First-principles data

compound & space group & case & functional & remark & result & measured \\
\hline
ScRhAgAu & Pmmm & - & HSEsol & - & D(E) averaged from about 0.2 eV below to about 0.2 eV above E_F 0.112 states/eV per atom & - \\
AlIn₃Te₄ & Pm3̄m & - & r2SCAN & doubtful & D(E) averaged from about 0.2 eV below to about 0.2 eV above E_F 0.374 states/eV per atom & - \\
MnLi5 & Cmmm & on the lattice of MnPt5 & HSE06 & - & D(E) averaged from about 0.2 eV below to about 0.2 eV above E_F 0.369 states/eV per atom; spin polarization near the Fermi level -8.67 %; maximum atom-resolved spin moment 4.599 Bohr magnetons & - \\
GaP3 & R-3m & - & PBEsol & - & D(E) averaged from about 0.2 eV below to about 0.2 eV above E_F 0.165 states/eV per atom & - \\
Ti₃S₄Te₂ & P3m1 & - & r2SCAN+D3(BJ) & - & D(E) averaged from about 0.2 eV below to about 0.2 eV above E_F 0.355 states/eV per atom & - \\
Sc₂GaP & Cmcm & - & r2SCAN+SOC & - & D(E) averaged from about 0.2 eV below to about 0.2 eV above E_F 0.485 states/eV per atom & - \\
ScZnGaGe & Pmmm & - & r2SCAN & - & D(E) averaged from about 0.2 eV below to about 0.2 eV above E_F 0.379 states/eV per atom; average v_F 6.914 10⁵ m/s; unscreened plasma energy averaged over polarisation directions 6.813 eV; (ρλ)_avg over directions 9.793 10⁻¹⁶ Ω m² & - \\
osmium monoboride & P6̄m2 & - & HSE06 & - & D(E) averaged from about 0.2 eV below to about 0.2 eV above E_F 0.182 states/eV per atom; average v_F 10.11 10⁵ m/s & - \\
CdV₂Te₄ & C2/m & - & PBEsol & - & D(E) averaged from about 0.2 eV below to about 0.2 eV above E_F 0.293 states/eV per atom; spin polarization near the Fermi level 72.77 %; maximum atom-resolved spin moment 1.992 Bohr magnetons & - \\
Zr₂GaC & R3̄m & - & HSE06 & - & D(E) averaged from about 0.2 eV below to about 0.2 eV above E_F 0.270 states/eV per atom; average v_F 6.361 10⁵ m/s & - \\
WTi2VC4 & Pmm2 & - & r2SCAN & - & D(E) averaged from about 0.2 eV below to about 0.2 eV above E_F 0.771 states/eV per atom & - \\
TaNiSi & P6̄2m & - & r2SCAN & - & D(E) averaged from about 0.2 eV below to about 0.2 eV above E_F 0.690 states/eV per atom & - \\
Ta2W5 & I4/mmm & - & LAK & - & D(E) averaged from about 0.2 eV below to about 0.2 eV above E_F 0.360 states/eV per atom & - \\
Y₂Co₂In & Immm & on the lattice of Y2Ir2In & r2SCAN & - & D(E) averaged from about 0.2 eV below to about 0.2 eV above E_F 0.670 states/eV per atom; spin polarization near the Fermi level -40.70 %; maximum atom-resolved spin moment 1.685 Bohr magnetons & - \\
SrRhAl6 & P4/mmm & - & WC & - & D(E) averaged from about 0.2 eV below to about 0.2 eV above E_F 0.352 states/eV per atom & - \\
Be3SnS2Te2 & P3m1 & at 6 GPa & HSE06 & - & D(E) averaged from about 0.2 eV below to about 0.2 eV above E_F 0.177 states/eV per atom & - \\
D022-MgAl₃ & I4/mmm & - & LDA & - & D(E) averaged from about 0.2 eV below to about 0.2 eV above E_F 0.387 states/eV per atom; average v_F 12.14 10⁵ m/s & - \\
Mn₃SnGe₂ & P6/mmm & - & LDA (VWN) & - & D(E) averaged from about 0.2 eV below to about 0.2 eV above E_F 0.567 states/eV per atom; spin polarization near the Fermi level -15.21 %; maximum atom-resolved spin moment 1.985 Bohr magnetons & - \\
HfC2 & P6/mmm & - & rev-vdW-DF2 & - & D(E) averaged from about 0.2 eV below to about 0.2 eV above E_F 0.278 states/eV per atom; average v_F 8.744 10⁵ m/s & - \\
indium & I4/mmm & +3% biaxial strain in the (100) plane & r2SCAN+SOC & - & D(E) averaged from about 0.2 eV below to about 0.2 eV above E_F 0.418 states/eV per atom; average v_F 15.93 10⁵ m/s; unscreened plasma energy averaged over polarisation directions 10.28 eV; (ρλ)_avg over directions 7.654 10⁻¹⁶ Ω m²; ⟨σ_∥⟩ (tension positive) 1.883 GPa & unstrained In (I4/mmm): plasma energy = 10.9 eV (unrestricted Drude plus two-Lorentz fit) \\
Ti₆HfAl & P6̄m2 & +0.5% biaxial strain in the (0001) plane & mBEEF & - & D(E) averaged from about 0.2 eV below to about 0.2 eV above E_F 0.824 states/eV per atom; total energy per atom referenced to zero strain -0.223 meV/atom; ⟨σ_∥⟩ (tension positive) 0.573 GPa & - \\
Zr₂N₂Te & P6₃/mmc & -1% biaxial strain in the (0001) plane & PBEsol & - & D(E) averaged from about 0.2 eV below to about 0.2 eV above E_F 0.123 states/eV per atom; total energy per atom referenced to zero strain 3.157 meV/atom; ⟨σ_∥⟩ (tension positive) -3.214 GPa & - \\
Zr2Ti2Ru & R-3m & - & PBEsol & - & D(E) averaged from about 0.2 eV below to about 0.2 eV above E_F 0.815 states/eV per atom; Hill-averaged shear modulus G_H 61.13 GPa; Young's modulus E in the Hill approximation 159.2 GPa; elastic stiffness c11 213.4 GPa; elastic stiffness c12 101.1 GPa; elastic stiffness c13 88.67 GPa & - \\
Ag₃PdNi & P2/m & at 4 GPa & LDA & - & D(E) averaged from about 0.2 eV below to about 0.2 eV above E_F 0.560 states/eV per atom & - \\
HfCu₃S₄ & P4̄3m & on the lattice of HfAg3S4 & HISS & - & D(E) averaged from about 0.2 eV below to about 0.2 eV above E_F 0.732 states/eV per atom & - \\
V₃RuN & Pm3̄m & - & HSE06 & - & D(E) averaged from about 0.2 eV below to about 0.2 eV above E_F 0.518 states/eV per atom & - \\
HfTiSi & I4/mmm & - & MS0 & - & D(E) averaged from about 0.2 eV below to about 0.2 eV above E_F 0.845 states/eV per atom & - \\
Ca2Pd3 & Immm & - & r2SCAN+rVV10 & - & D(E) averaged from about 0.2 eV below to about 0.2 eV above E_F 0.321 states/eV per atom & - \\
Y₄As₃Sb & Cmmm & - & r2SCAN & - & D(E) averaged from about 0.2 eV below to about 0.2 eV above E_F 0.086 states/eV per atom & - \\
MgNb₂Rh₃ & P4/mmm & - & r2SCAN+rVV10 & - & D(E) averaged from about 0.2 eV below to about 0.2 eV above E_F 0.829 states/eV per atom & - \\
YTi₂N₃ & I4/mmm & on the lattice of YZr2N3 & rev-vdW-DF2 & - & D(E) averaged from about 0.2 eV below to about 0.2 eV above E_F 0.478 states/eV per atom & - \\
PdNi₂InSb & P3m1 & at 5 GPa & AM05 & - & D(E) averaged from about 0.2 eV below to about 0.2 eV above E_F 0.504 states/eV per atom & - \\